When MoSi (P213) (+2.4% biaxial strain in the (110) plane) is calculated with PBEsol, the density of states N(E) averaged over approximately EF ± 0.2 eV is 0.730 states/eV per atom.
We ran PBEsol on Cd4HgS5 (Imm2) (remark: doubtful) and found that its mean electronic dielectric constant ε∞ is 7.305.
We ran PBEsol on B11 AgZr (P4/nmm) and found that its C13 is 100.2 GPa, its C33 is 163.5 GPa, its C44 is 77.66 GPa, its polycrystalline Poisson's ratio ν (Hill average) is 0.308, its vL (polycrystal) is 4.750 km/s and its isotropic aggregate VS is 2.501 km/s.
We ran PBEsol on AgCuPdSn (Pmm2) (same cell size and shape as AgCuNiSn) and found that its density of states N(E) averaged over approximately EF ± 0.2 eV is 0.302 states/eV per atom.
We ran PBEsol on a freestanding sheet of AlGaIn4Se3Te3 (+0.75% in-plane biaxial strain) (remark: doubtful) and found that its orientationally averaged effective hole mass (harmonic average) is 3.092 m_0.
When FIn2P (P4/nmm) is calculated with PBEsol, the volume per atom is 20.7 A^3/atom.
When HfSiC2 (P63mc) (-0.75% biaxial strain in the (0001) plane) is calculated with SCAN, the calculated min. direct gap is 1.231 eV.
When NdPd2Si2 (I4/mmm) (+2.4% biaxial strain in the (001) plane) is calculated with r2SCAN, the density of states N(E) averaged over approximately EF ± 0.2 eV is 0.611 states/eV per atom, the spin polarisation in the vicinity of the Fermi level is 15.48 % and the largest on-site spin moment is 2.800 μ_B.
We ran PBEsol on Cs2O3Pb (Cmc21) (under 1 GPa pressure) and found that its frequency of the lowest Γ-point optical mode (negative values denote imaginary frequencies) is 43.67 cm^-1, its mean electronic dielectric constant ε∞ is 4.113 and its static refractive index n(0) averaged over directions is 2.028.
We ran HSE06@PBE on a freestanding sheet of Ga4S3Se (+0.8% in-plane uniaxial strain perpendicular to the shortest lattice vector) (remark: doubtful) and found that its electron affinity χ is 3.56 eV.
We ran r2SCAN on tungsten phosphide (Fm-3m) and found that its density of states N(E) averaged over approximately EF ± 0.2 eV is 0.986 states/eV per atom and its average Fermi velocity is 5.539 10⁵ m/s.
When graphite (carbon) (P63/mmc) (+2.25% shear deformation between [1-100] and [11-20]) is calculated with vdW-DF-cx, the frequency of the lowest Γ-point optical mode (negative values denote imaginary frequencies) is 55.44 cm^-1.
As measured, FeNi3 (Pm-3m) at ambient pressure has a volume of 11.14 Å³/atom (diffraction). We ran SevenNet-0 (machine-learned potential) on FeNi3 (R-3m) (under 9 GPa pressure) and found that its volume per atom is 10.2 A^3/atom.
When Ge3Si2 (R-3m) (biaxially strained by -1.2% in the (0001) plane) is calculated with r2SCAN, the energy relative to the unstrained structure is 4.121 meV atom⁻¹ and the mean in-plane stress (negative in compression) is -2.558 GPa.
When Ba3BiP (P63/mmc) is calculated with TPSS (remark: doubtful: the gap is so narrow that the bands may be crossed or inverted), the calculated min. direct gap is 0.041 eV.
When a freestanding sheet of SSe3W2 (+2% in-plane uniaxial strain perpendicular to the shortest lattice vector) is calculated with PBEsol (remark: doubtful), the electron affinity χ is 3.62 eV.
We ran MACE-MPA-0+D3(BJ) (machine-learned potential) on Ge3Si3N8 (C2) (-1% biaxial strain in the (100) plane) and found that its energy relative to the unstrained structure is 1.957 meV atom⁻¹ and its mean in-plane stress (negative in compression) is -2.972 GPa.
When BrCsI2Sn perovskite (P4/mmm) (biaxially strained by -1.5% in the (001) plane) is calculated with r2SCAN, the lattice strain Δd/d0 of the (001) planes is 0.463 %.
When NiAs (F-43m) is calculated with PBEsol, the density of states N(E) averaged over approximately EF ± 0.2 eV is 0.782 states/eV per atom, the average Fermi velocity is 6.697 10⁵ m/s and the energy relative to the Cmc21 phase is 406.6 meV atom⁻¹.
Measurements on unstrained TiO2 (anatase, I41/amd) find a hole mass of 0.8 m_e. We ran GFN1-xTB (tight binding) on rutile titanium dioxide (P42/mnm) (biaxially strained by -0.75% in the (001) plane) and found that its orientationally averaged effective hole mass (harmonic average) is 0.827 m_0, its energy relative to the unstrained structure is 0.819 meV atom⁻¹ and its mean in-plane stress (negative in compression) is -1.900 GPa.
We ran PBE+D3 on CdO2Zn (P3m1) (biaxially strained by +2% in the (0001) plane) and found that its volume per atom is 14.7 A^3/atom.
When Be2TeS (P-4m2) is calculated with AM05 (remark: doubtful), the frequency of the lowest Γ-point optical mode (negative values denote imaginary frequencies) is 152.5 cm^-1.
When HfSSe (P2/m) (+0.5% uniaxial strain parallel to [001]) is calculated with PET-OMat-S+D3(BJ) (machine-learned potential), the energy relative to the unstrained structure is 0.212 meV atom⁻¹ and the uniaxial stress σ (positive in tension) is 0.601 GPa.
When Te4TiZn (P2/m) is calculated with rVV10, the average nearest-neighbor distance at the 6-coordinate Zn site is 2.905 Å.
We ran LDA on CuO2Sn (P4mm) and found that its average Fermi velocity is 3.436 10⁵ m/s.
We ran PBEsol on NbO6Pb2Ru (P4/mmm) (under 1.5 GPa pressure) and found that its volume per atom is 12.5 A^3/atom.
When a freestanding sheet of MoSeTe3V is calculated with PBEsol, the cell parameter a is 3.419 Å, the lattice constant b is 5.965 Å, the avg. NN distance rNN is 2.588 Å, the vertical height h between the lowest and highest atoms is 3.645 Å, the min. V–1NN distance is 2.471 Å and the distance from V to its farthest first-shell neighbor is 2.687 Å.
We ran GFN1-xTB (tight binding) on C8HfSi7 (P3m1) and found that its volume per atom is 11.9 A^3/atom.
When CoCs2CuF6 (Fm-3m) is calculated with PBEsol, the volume per atom is 14.7 A^3/atom.
When half-Heusler GeNiTi is calculated with PBEsol, the volume per atom is 14.6 A^3/atom.
We ran PBE+D3(BJ) on AlO2Se2V (P-6m2) (same cell size and shape as GaVO2Se2) and found that its avg. NN distance rNN is 2.377 Å and its average nearest-neighbor distance at the 12-coordinate Al site is 2.930 Å.
We ran LDA on a sheet of PtAsF (+3% uniaxial strain in its plane, at right angles to a shortest lattice vector, other dimensions held) and found that its energy relative to the unstrained structure is 4.723 meV atom⁻¹ and its uniaxial stress (tension positive) is 1.513 N/m.